- delafossite CuInO2 in R-3m, -0.75% uniaxial strain along [11-20]: HSE (remark: without LO-TO splitting) ω_max(Γ) 677 cm^-1 [lab value: unstrained CuInO2 (3-layer polytype, R-3m): highest zone-centre phonon = 678 cm⁻¹ (powder, Raman)]
- B2NP in P-4m2, external pressure of 4 GPa: optB86b-vdW V/N 8.6 Å³ per atom
- TaTi2SiC4 in P3m1, -2.4% uniaxial strain along [0001]: OFR2 V/N 12.6 Å³ per atom
- intermetallic Au5Pt in P4/mmm: GGA-PBEsol lowest optical-branch frequency at the BZ center (negative for an imaginary mode) 39.62 cm^-1
- Al3As2Sb in I-4m2, at 6 GPa: GGA-PBEsol computed lowest direct bandgap 1.204 eV
- magnesium platinum gallium oxide (Mg2PtGaO6) in R3: HSE computed bandgap 0.00 eV
- intermetallic AgZr2Al in P4/mmm: DFT-LDA (remark: without LO-TO splitting) ω_max(Γ) 307 cm^-1
- rock salt indium monoarsenide: HSE computed bandgap 0.00 eV [lab value: InAs (zincblende, F-43m): band gap = 0.36 eV (298 K)]
- iridium cobalt nickel silicide (IrCoNi2Si2) in P4mm, in the IrPdNi2Si2 lattice: r²SCAN (remark: without LO-TO splitting) ω_max(Γ) 445 cm^-1
- Al2As2InP in P3m1: HSE computed lowest direct bandgap 1.711 eV
- sodium bismuth sulfide (Na3BiS4) in I-43m: HSE computed bandgap 2.01 eV
- HN2Sr2 in C2/c: r²SCAN enthalpy of formation -0.65 eV per atom